First-principles data

According to WC, Li2CuSn (space group No. 216) has a density of states within about 0.4 eV of the Fermi energy of 0.259 states/eV per atom.
According to PBE, Bi substituting for Zn in ZnSnAs2 (space group P-4m2) (1 in 8) has a substitutional energy of 1.82 eV.
According to PBEsol+D3, a neutral oxygen vacancy (next to 1 O, 2 Si and 1 Sn) in SnSi3O8 (space group No. 65) (24-atom cell, from the pure elements) (remark: doubtful: it includes the strain energy of another functional's geometry) has a defect formation enthalpy ΔH_f of 4.11 eV.
According to MACE-MPA-0+D3(BJ) (machine-learned potential), indium-site tin in beta-InSe (1 in 16) has a substitutional energy of 0.34 eV.
At the HSE06@PBE level, N substituting for O (4-fold site) in fergusonite YNbO4 (space group C2/c) (12.5% N) shows a theoretical largest energy gap near the Fermi level of 2.572 eV, a theoretical HOMO-LUMO energy gap ΔE_HL of 1.691 eV, a total magnetization of the cell of 1 μB and a max. atomic spin moment m_s of 0.252 μB. Experimentally, undoped YNbO4 (C2/c) has a band gap of 4.4 eV (transmittance).
At the PBE level, a sheet of C (space group R-3m) (5 layers) shows a work function of 4.34 eV. As measured, C (graphene, P63/mmc) has a work function of 4.39 eV (monolayer, threshold X-PEEM).
According to r²SCAN, D023 HfAl3 (space group I4/mmm) has an a-axis lattice constant of 3.979 Å, a cell length c of 17.00 Å, a density of 6.402 g/cm^3, an average distance from each atom to its closest neighbor of 2.814 Å and an average distance from Hf to its 12 nearest neighbors of 2.880 Å. Experiment gives it a = 3.988, c = 17.157 Å (diffraction) and a density of 6.31 g/cm³ (X-ray).
At the PET-MAD-S 1.6 (machine-learned potential) level, W2AlN(10-10) (space group No. 194) (9.8 Å film) shows a γ_surf of 2.74 J m⁻².
According to PBE0@PBE, GeSi2N4 (space group No. 6) has a theoretical largest energy gap near the Fermi level of 5.750 eV and a theoretical HOMO-LUMO energy gap ΔE_HL of 5.750 eV.
According to PBEsol, α-quartz SiO2(0001) (9.1 Å film) has an ionization potential of 8.36 eV. Experimentally, SiO2 (amorphous) has an ionisation energy of 9.4 eV.
According to PBEsol, L11 CoPt(10-10) (space group No. 166) (4.6 Å film) has a γ_surf of 2.26 J m⁻².
At the HSE06 level, rutile TiO2 shows a theoretical E_g (direct) of 3.342 eV. In the lab, it shows a smallest direct gap of 3.2 eV (rutile).
At the HSE06@PBE level, GaAlN2(100) (space group No. 31) (6.3 Å film) shows a CBM depth below vacuum of 3.16 eV.
At the PBE+D3 level, a neutral aluminum vacancy (4-fold site) in Al4SnO8 (space group No. 12) (39-atom cell) shows a total magnetization of the cell of 2.999 μB and a max. atomic spin moment m_s of 0.445 μB.
At the PBE level, an ultrathin sheet of La3LuTe12 (remark: doubtful) shows a density of states within about 0.4 eV of the Fermi energy of 0.274 states/eV per atom.
According to PBEsol, an ultrathin sheet of SnGe3Se4 (remark: doubtful) has an ionization potential of 4.51 eV.